Within SOGGA, Zn<sub>3</sub>CdS<sub>3</sub>Se in R3m, No. 160 is found to have a calculated energy gap of 1.32 eV. Within r2SCAN meta-GGA, SnPbLa<sub>2</sub>O<sub>6</sub> in R-3, No. 148 is found to have a calculated energy gap of 2.63 eV. As measured, Mg0.5Zn0.5O (alloy) has a band gap of 4.5 eV (film). ordered Mg<sub>0.5</sub>Zn<sub>0.5</sub>O in I4<sub>1</sub>/amd, No. 141 (at 7.5 GPa) was studied in GLLB-SC, where its calculated energy gap equals 4.02 eV. In<sub>4</sub>Au<sub>2</sub>Pd in R-3m, No. 166 was studied in HSE06 hybrid DFT, where its calculated energy gap equals 0.00 eV. Within HSE06 hybrid DFT, In<sub>3</sub>Rh<sub>2</sub> in P-3m1, No. 164 (-1.6% uniaxial strain along [0001]) is found to have a calculated energy gap of 0.00 eV. As measured, MgTi2O5 (Cmcm) has a band gap of 3.6 eV (298 K). Within HSE06 hybrid DFT, MgTi<sub>2</sub>O<sub>5</sub> (magnesium dititanate) in Cmcm, No. 63 is found to have a calculated energy gap of 4.67 eV. AlBAs<sub>2</sub> in P-4m2, No. 115 (+0.8% uniaxial strain along [001]) was studied in HSE06 hybrid DFT, where its calculated energy gap equals 1.33 eV. pyrochlore lutetium hafnate was studied in DD-RSH-CAM, where its calculated energy gap equals 5.55 eV. Within HSE06 hybrid DFT, ordered AlP<sub>0.4</sub>Sb<sub>0.6</sub> in C2, No. 5 is found to have a calculated energy gap of 1.73 eV. Mo<sub>2</sub>Ti<sub>2</sub>S<sub>5</sub>Se<sub>3</sub> in P3m1, No. 156 was studied in GFN1-xTB (tight binding) (remark: doubtful: it relaxed to a cell whose proportions differ from the given one's by over 8%), where its calculated energy gap equals 0.11 eV. Within HSE06 hybrid DFT, PtCuY<sub>2</sub> in Fm-3m, No. 225 is found to have a calculated energy gap of 0.00 eV. Within GGA-PBEsol, SrGeP<sub>2</sub>O<sub>8</sub> in C2/m, No. 12 (+1% uniaxial strain along [010]) is found to have a calculated energy gap of 4.24 eV. In experiments on unstrained GaAs (zincblende, F-43m), the band gap is 1.42 eV (300 K, spectroscopic ellipsometry). GaAs (gallium monoarsenide) in P4<sub>2</sub>/mnm, No. 136 (+3.6% biaxial strain in the (001) plane) was studied in HSE06 hybrid DFT, where its calculated energy gap equals 0.76 eV. PtPdSe4 in P-1 was studied in optPBE-vdW, where its calculated energy gap equals 0.00 eV. Within MN15, Ga<sub>2</sub>HgSe<sub>2</sub> in R-3m, No. 166 is found to have a calculated energy gap of 3.44 eV. Within HSE06 hybrid DFT, BiLaNa<sub>2</sub>SeS<sub>3</sub> in Pm, No. 6 is found to have a calculated energy gap of 2.39 eV. Within GGA-PBEsol, Ba<sub>2</sub>AlNbO<sub>6</sub> (barium aluminum niobate) in Fm-3m, No. 225 (+2.4% uniaxial strain along [111], other dimensions held) is found to have a calculated energy gap of 3.00 eV. Mo<sub>4</sub>W<sub>2</sub>TaNb in P4/mmm, No. 123 was studied in rSCAN, where its calculated energy gap equals 0.00 eV. Within TASK, Al<sub>7</sub>P<sub>2</sub>As<sub>3</sub>Sb<sub>2</sub> in R3m, No. 160 (+3% biaxial strain in the (10-10) plane, other dimensions held) is found to have a calculated energy gap of 1.06 eV. Within evGW0@r2SCAN, Ba2Te2SeS in P1 (+1.2% biaxial strain in the (001) plane) is found to have a calculated energy gap of 2.08 eV. Cd<sub>2</sub>Rb<sub>3</sub>Cl<sub>7</sub> in I4/mmm, No. 139 was studied in HISS+SOC, where its calculated energy gap equals 4.58 eV. Within r2SCAN meta-GGA, zinc-blende indium monobismuthide is found to have a calculated energy gap of 0.00 eV. Within optB88-vdW, LaBrI2 in Cmcm (+3% biaxial strain in the (010) plane, other dimensions held) is found to have a calculated energy gap of 2.43 eV. SnPb in P-6m2, No. 187 was studied in HSEsol, where its calculated energy gap equals 0.00 eV. Sr<sub>2</sub>AlNbO<sub>6</sub> (strontium aluminum niobate) in Fm-3m, No. 225 (+3% uniaxial strain along [111]) was studied in HSE06 hybrid DFT, where its calculated energy gap equals 4.38 eV. Within HSE06 hybrid DFT, CdBa<sub>2</sub>F<sub>6</sub> in P-3m1, No. 164 (on the lattice of Ba2MgF6) is found to have a calculated energy gap of 7.55 eV. Within DSH, BaB2HfO6 in R-3 is found to have a calculated energy gap of 8.61 eV. Within SG4, Ni<sub>3</sub>Mo<sub>3</sub>AlTi<sub>5</sub> in Cmm2, No. 35 is found to have a calculated energy gap of 0.00 eV. Within HSE06@PBE, B<sub>3</sub>N<sub>2</sub>P in I-4m2, No. 119 (+3% uniaxial strain along [100]) is found to have a calculated energy gap of 2.11 eV. Na4SrP2 in R-3m was studied in DD-r2SCANH, where its calculated energy gap equals 1.99 eV. Within MVS, GdCuMnGe2 in I-4m2 (-1.2% biaxial strain in the (100) plane) is found to have a calculated energy gap of 0.00 eV. Within GGA-PBEsol, AlLuYLaO<sub>6</sub> in R3, No. 146 is found to have a calculated energy gap of 4.33 eV.